We ran vdW-DF-C09 on cubic BaNaAs [F-43m] (remark: without LO-TO splitting) and found that its highest zone-center phonon frequency is 151 cm-1. We ran TM on NbGa [Cmcm] and found that its mean Fermi velocity is 4.524 10⁵ m/s. We ran PBEsol on WCuAl4 [I4/mmm] and found that its lowest optical phonon at the zone centre (negative if imaginary) is 49.55 cm⁻¹, its resistivity from phonons at 300 K (in the basal plane) is 10.23 μΩ cm, its resistivity from phonons at 300 K (along c) is 9.713 μΩ cm, its electron-phonon coupling constant λ is 0.165 and its electrons' mean free path at 300 K is 25.54 nm. When orthorhombic MgLi2Br4 [Cmmm] (under +2.25% shear between [100] and [001]) is calculated with HSE06, the mean distance to the nearest neighbour is 2.681 Å, the shortest distance from Li to its first shell of neighbours is 2.720 Å and the longest distance from Li to its first shell of neighbours is 2.782 Å. When cubic ordered Ta0.5Nb0.5Mo [Fm-3m] is calculated with SevenNet-l3i5 (machine-learned potential), the bulk modulus is 222 GPa. We ran r²SCAN on tetragonal Fe2Ba2OS2F2 [I4/mmm] and found that its volume is 18.0 Å³/atom. When it is measured, the volume is 18.03 Å³/atom (diffraction). When Sn2PtS6 [P-31m] is calculated with DD-RSH-CAM, the calculated band gap is 2.55 eV. We ran optB88-vdW on monoclinic Mo3S4Se2 [Cm] (at the lattice parameters of Hf3S4Se2) and found that its net magnetic moment is 0.18 μB/atom. When orthorhombic Bi2S3 (uniaxial [001] strain of -0.8%) is calculated with rVV10, the energy relative to the unstrained cell is 0.268 meV/atom and the uniaxial stress, positive in tension is -0.415 GPa. We ran PBEsol on Pt2Si [I4/mmm] (-1% uniaxial strain along [001]) (remark: without LO-TO splitting) and found that its highest zone-center phonon frequency is 343 cm-1. We ran WC on FePd3 [R-3m] and found that its calculated band gap is 0.00 eV. As measured, FePd3 (Pm-3m) has a band gap of 0 eV (a metal, no gap). We ran r²SCAN on cubic TiMg4SiO8 [F-43m] and found that its density is 3.599 g/cm³, its mean distance to the nearest neighbour is 1.831 Å, its lattice constant a is 8.222 Å, its mean distance from Si to its 4 nearest neighbours is 1.682 Å and its mean distance from Ti to its 4 nearest neighbours is 1.825 Å.